## AlB2-type YB2, zirconium-on-yttrium substitution, 1 out of 8
WC results
remark: doubtful: it includes the strain energy of another functional's geometry
substitutional energy: -1.04 eV

## Si3GeSn2 (#156), (11-20) facet, 6.2 Å slab, dangling bonds saturated with H
GGA-PBEsol results
excess energy per unit surface area vs. the bulk and free H2 molecules: 0.245 J m-2

## Cr2FeS4 (#141)
r²SCAN results
average DOS within approximately ±0.4 eV of the Fermi level: 0.356 states/eV per atom
spin polarization P close to the Fermi level: 96.07 %
largest atomic spin magnetic moment: 3.070 μB
measured: Cr2FeS4 (Fd-3m): ordered moment 4.2 μB (powder, for Fe, neutron diffraction)

## SnTiS4 (#8), 2D form, layer count 1
r2SCAN+rVV10 results
remark: doubtful: it includes the strain energy of another functional's geometry
formation energy: -0.95 eV atom⁻¹